Simulation summary

TiPBr (#187) by DFT-LDA → mean atomic volume 21.4 Å^3/atom
wurtzite indium phosphide (#186) by vdW-DF-cx → mean atomic volume 26.2 Å^3/atom; vs lab value: InP (F-43m): volume = 25.41 Å³/atom (diffraction)
lead hafnium titanium oxide (Pb2HfTiO6) (#123) by SevenNet-0 (machine-learned potential) → mean atomic volume 13.5 Å^3/atom
B2CS (P3m1) by DFT-LDA (remark: doubtful: it relaxed to a cell whose proportions differ from the given one's by over 8%) → mean atomic volume 8.7 Å^3/atom
lonsdaleite germanium by PET-OMat-S (machine-learned potential) → mean atomic volume 24.0 Å^3/atom; vs lab value: Ge (Fd-3m): volume = 22.64 Å³/atom (298 K, diffraction)
zinc-blende AlP (F-43m) by DFT (PBE) → mean atomic volume 20.9 Å^3/atom
pyrite-type palladium disulfide (#205) by DFT (PBEsol) → mean atomic volume 16.7 Å^3/atom; vs lab value: PdS2 (Pbca): volume = 18.99 Å³/atom (diffraction)
ordered Mg0.5Zn0.5Se (#166), at 0.5 GPa by DFT-LDA → mean atomic volume 18.5 Å^3/atom
Hf3SiO8 (#71), Immm order by DFT (PBEsol) → mean atomic volume 11.2 Å^3/atom
W3MoS2Se6 (Pm) by GFN1-xTB (tight binding) → mean atomic volume 18.5 Å^3/atom
HgZnSSe (P3m1) by WC → mean atomic volume 24.5 Å^3/atom
rhodium silicide (#14), -1.2% uniaxial strain along [001] by PET-OMAD-S (machine-learned potential) → mean atomic volume 12.9 Å^3/atom; vs lab value: unstrained RhSi (P21/c): volume = 13.04 Å³/atom (diffraction)
tetragonal perovskite barium titanate, +2% biaxial strain in the (001) plane by DFT (PBE) → mean atomic volume 13.6 Å^3/atom; vs lab value: unstrained BaTiO3 (P4mm): volume = 12.85 Å³/atom (diffraction)
Au2ZnGeS4 (I-42m) by LDA+U → mean atomic volume 20.1 Å^3/atom
intermetallic AlCu (#123) by PET-OMAD-S (machine-learned potential) (remark: doubtful: it relaxed to a cell whose proportions differ from the given one's by over 8%) → mean atomic volume 13.0 Å^3/atom; vs lab value: AlCu (C2/m): volume = 14.03 Å³/atom (diffraction)
VS2 (P-3m1) by vdW-DF-cx → mean atomic volume 16.6 Å^3/atom
ScRh6AsP3 (#174) by DFT (PBE) → mean atomic volume 14.7 Å^3/atom
PbAl2TiO6 (I-42m) by DFT (PBE) → mean atomic volume 10.4 Å^3/atom
TiPtSiGe (Pmn21), +3% uniaxial strain along [100] by SCAN → mean atomic volume 15.7 Å^3/atom
In3SbBi2 (#25) by DFT (PBEsol) → mean atomic volume 28.7 Å^3/atom
SnCuPF (#123) by CHGNet 0.3.0 (machine-learned potential) → mean atomic volume 18.2 Å^3/atom
ordered Sn0.6Ge0.4 (#127), +0.5% uniaxial strain along [110] by r2SCAN meta-GGA → mean atomic volume 24.0 Å^3/atom
SiWSe5 (I4mm) by PET-OMAD-S (machine-learned potential) → mean atomic volume 39.7 Å^3/atom
intermetallic Ta3Ni2Al4 (#21) by SevenNet-l3i5 (machine-learned potential) → mean atomic volume 15.5 Å^3/atom
magnesium cadmium zinc oxide (Mg2CdZnO4) (#123), -2% biaxial strain in the (110) plane by DFT (PBE) → mean atomic volume 10.8 Å^3/atom
bcc potassium by TPSS → mean atomic volume 76.8 Å^3/atom; vs lab value: volume = 75.62 Å³/atom (diffraction)
RbScO2 (R-3m) by DFT-LDA → mean atomic volume 13.9 Å^3/atom; vs lab value: RbScO2 (P63/mmc): volume = 14.63 Å³/atom (diffraction)
lead metasilicate (#221) by DFT (PBEsol) → mean atomic volume 10.2 Å^3/atom; vs lab value: PbSiO3 (P2/c): volume = 14.93 Å³/atom (diffraction)
BAlAsSb (#156) by DFT (PBEsol) → mean atomic volume 20.5 Å^3/atom
rock-salt VC (Fm-3m), +1% biaxial strain in the (001) plane by PET-OMat-S (machine-learned potential) → mean atomic volume 9.1 Å^3/atom; vs lab value: unstrained VC (Fm-3m): volume = 9.14 Å³/atom (diffraction)
ordered Hf0.5Zr0.5N (#187), P-6m2 order with 17% unlike pairs by DFT (PBE) → mean atomic volume 11.9 Å^3/atom
GaAlBN3 (P3m1) by r2SCAN meta-GGA → mean atomic volume 9.3 Å^3/atom